Simulation summary

Crystal, Space group, Case, measured, Method, Remark, Result
MgLa2P2Te, P-6m2, -, -, DFT-PBE, -, wavenumber of the lowest-lying optical phonon at the Brillouin zone centre (negative if imaginary) 33.42 1/cm; average high-frequency dielectric constant 8.293
Al3P2As, P3m1, -, -, DFT-PBEsol, -, formation energy per atom -0.53 eV/atom
ordered SnS1.25Se0.75, Cm, -1% biaxial strain in the (001) plane, -, PET-MAD-S 1.6 (machine-learned potential), -, mean atomic volume 24.5 Å³ per atom
ordered Sn0.5Ge0.5, P6_3/mmc, -, -, rev-vdW-DF2, -, density of states N(E) averaged over approximately EF ± 0.2 eV 0.498 states/eV per atom
ordered GaTe0.25Se0.5S0.25, R3m, "+2.4% biaxial strain in the (0001) plane, other dimensions held", -, PBE+D3(BJ), -, computed smallest valence-to-conduction band gap at the same k-point 0.361 eV
Zn2AlSi, Fm-3m, at 12 GPa, -, DFT-PBE, doubtful, density of states N(E) averaged over approximately EF ± 0.2 eV 0.411 states/eV per atom; avg. Fermi velocity vF 10.60 10⁵ m/s
ZrSiO4, I41/amd, +1.5% biaxial strain in the (001) plane, -, DFT-PBEsol, -, computed smallest valence-to-conduction band gap at the same k-point 4.735 eV
ordered SnS0.5Se0.5, Pmm2, -1% uniaxial strain along [010], -, DFT-PBEsol, -, distance from S to its farthest first-shell neighbor 3.088 Å; average strain perpendicular to the loading direction 0.079 %
pyrite-type palladium diarsenide, -, -, -, PET-OMat-S (machine-learned potential), without LO-TO splitting, maximum zone-center phonon frequency (no LO-TO splitting) 252 1/cm
silver indium telluride, R-3m, -, AgInTe2 (I-42d): volume = 33.02 Å³/atom (diffraction), PET-MAD-S 1.6 (machine-learned potential), -, mean atomic volume 27.3 Å³ per atom
chalcopyrite copper aluminum ditelluride, -, +1.2% uniaxial strain along [110], unstrained CuAlTe2 (I-42d): band gap = 2.06 eV, revTPSS, -, computed band gap 1.21 eV
In2GeSiO7, Cm, +1.5% uniaxial strain along [100], -, DFT-r2SCAN, -, computed smallest valence-to-conduction band gap at the same k-point 3.124 eV
Sc5InN6, C2/m, -, -, PET-MAD-S 1.6+D3(BJ) (machine-learned potential), -, mean atomic volume 11.4 Å³ per atom
potassium hexafluorobismuthate, P4_2/mcm, -, -, PBEsol+D3(BJ), -, computed band gap 3.10 eV
rhombohedral chromium tribromide, -, -, saturation moment per atom = 0.75 μB (extrapolated to 0 K), DFT-PBE, -, net magnetic moment μ 0.75 μB per atom
MgZn2Se3, Imm2, +4.5% uniaxial strain along [001], -, RPBE, -, mean atomic volume 25.9 Å³ per atom
TlAg3Se2, C2/m, -1.6% biaxial strain in the (001) plane, -, DFT-r2SCAN, -, mean atomic volume 23.8 Å³ per atom
BaZrO2, R3m, -1% uniaxial strain along [0001], -, DFT-PBE, -, avg. Fermi velocity vF 1.767 10⁵ m/s; E_strain 0.638 meV atom⁻¹; uniaxial stress σ (positive in tension) -0.797 GPa
HfTi3NbN5, R3m, +1% biaxial strain in the (0001) plane, -, DFT-PBE, -, relative change in the (0001) interplanar spacing -0.799 %
ordered Hf0.5Zr0.5SnS4, -, nanosheet, -, DFT-PBE, -, conduction band minimum below the vacuum level 6.26 eV
ScSbTe3, Cc, -, -, DFT-PBE, -, directional harmonic mean hole mass ⟨1/mh*⟩⁻¹ 0.471 m_e
ordered InTe0.5Se0.5, R3m, -, -, DFT (LDA), without LO-TO splitting, maximum zone-center phonon frequency (no LO-TO splitting) 214 1/cm
Na2PtO6, R-3, at 3 GPa, -, HSE06@PBE, -, computed smallest valence-to-conduction band gap at the same k-point 3.374 eV
SrTiO3, P4mm, -0.8% biaxial strain in the (001) plane, -, DFT-r2SCAN, doubtful, directional harmonic mean hole mass ⟨1/mh*⟩⁻¹ 1.182 m_e